Q: What does r²SCAN give for the (110) surface of Mg2InPN4 (Pmn21)?
A: The surface energy is 1.6 J/m2.

Task: estimate the r²SCAN result for TiAl4C4 (P-3m1).
Answer: volume 11 Å³/atom

Task: estimate the r²SCAN result for MgZr4N5 (#87).
Answer: contrast of the reflectance between polarisations at 633 nm 18 points

Task: estimate the vdW-DF-cx result for InAsSe (#62).
Answer: volume 26 Å³/atom

Q: What does harmonic phonons (r2SCAN+U, with PBEsol+U's Born charges) give for cupromolybdite (Cu3Mo2O9)?
A: The lowest optical phonon at Γ (negative if imaginary) by r2SCAN+U is 23 cm⁻¹, the highest phonon at Γ without the LO shift by r2SCAN+U is 1008 cm⁻¹, the lowest phonon among the waves that double the cell (negative if imaginary) by r2SCAN+U is 22 cm⁻¹, the most imaginary phonon (negative, or 0 if there is none) by r2SCAN+U is 0 cm⁻¹, the top of the phonon spectrum by r2SCAN+U is 1009 cm⁻¹ and the mean phonon frequency by r2SCAN+U is 365 cm⁻¹.

Q: What does HSE06+D3 give for In2Se (diindium selenide) (#164)?
A: The calculated band gap is 0.0 eV.

Q: What does r2SCAN+rVV10 give for a (011)-oriented surface of Ag2GaTe3 (#44)?
A: The surface energy is 0.3 J/m2.

Task: estimate the r²SCAN result for a (010)-oriented surface of CaGa2Te4 (#66).
Answer: surface energy 0.3 J/m2

Task: estimate the r²SCAN result for Mn5Ni8Sn3 (#221).
Answer: net moment 1.4 μB/atom

Q: What does r²SCAN give for VZnAl2 (#123)?
A: The largest atomic moment is 1.66 μB, the magnetisation is 0.00 T, the size of the spin polarisation at Fermi level is 0.00 % and the lead of parallel spins over the best other order is -39 meV per magnetic atom.

Q: What does DD-r2SCANH with spin-orbit coupling give for ScGa(BO3)2 (#148)?
A: The calculated band gap is 8.0 eV.

Q: What does r²SCAN give for NdFe6Ga6 (#71)?
A: The volume is 15 Å³/atom.

Q: What does r2SCAN+rVV10 give for orthorhombic distrontium silicide?
A: The net moment is 0.0 μB/atom.

Q: What does r2SCAN, quasi-harmonic to first order give for Pd2Zn (#62)?
A: The mean linear thermal expansion at 300 K by r2SCAN is 13.77 10⁻⁶/K, the mean linear thermal expansion from 300 to 1000 K by r2SCAN is 14.2 10⁻⁶/K, the mean Grüneisen parameter at 300 K by r2SCAN is 2.40 and the thermal pressure coefficient at 300 K by r2SCAN is 6.66 MPa/K.

Q: What does r²SCAN give for FePd8 (#139)?
A: The ratio of the second-greatest to the greatest of the three principal plasma energies is 1, the share of sunlight that a flat surface absorbs is 27 %, the transmittance of daylight through a film 10 nm thick is 20 %, the plasmonic quality −ε1/ε2 at 250 nm is 0.58, the reflectance at 250 nm is 48 % and the contrast of the reflectance between polarisations at 250 nm is 0 points.

Q: What does MPB, on r2SCAN with the gap of G0W0@r2SCAN give for LiLa2TaO6 (#14) (gap: G0W0)?
A: The shortest wavelength at which a waveguide's dispersion is anomalous is 523 nm.

Q: What does r²SCAN give for orthorhombic magnesium silicon nitride?
A: The density is 3.16 g/cm³, the energy above competing phases is -216 meV/atom and the cohesive energy is 5.36 eV/atom.
In experiments on it, the density is 3140 kg/m³, or 3.14 g/cm³ (ceramic, 300 K).

Q: What does HSE give for cochromite (cobalt(II) chromite)?
A: The calculated least direct gap is 3.86 eV.
Experimentally, it has a band gap of 2.5 eV (single crystal, 10 K, optical conductivity onset from reflectivity).

Task: estimate the r²SCAN result for the (10-10) surface of TiP-type HfP (P63/mmc).
Answer: work function 4.1 eV

Task: estimate the HSE06+D3 result for MnIn2F6 (#2).
Answer: volume 14 Å³/atom

Q: What does r²SCAN give for rhombohedral BiFeO3 (R3c)?
A: The volume is 12 Å³/atom.
Experiment gives it a volume of 12.47 Å³/atom (295 K, diffraction).

Task: estimate the HSE result for KScGe2O6 (C2/c).
Answer: calculated band gap 5.6 eV

Task: estimate the r2SCAN+rVV10 result for BaAg3Al2 (P6/mmm).
Answer: volume 21 Å³/atom

Task: estimate the r2SCAN+rVV10 result for Sb2Te2S (#166).
Answer: density 5.88 g/cm³, energy above competing phases 2 meV/atom and cohesive energy 2.92 eV/atom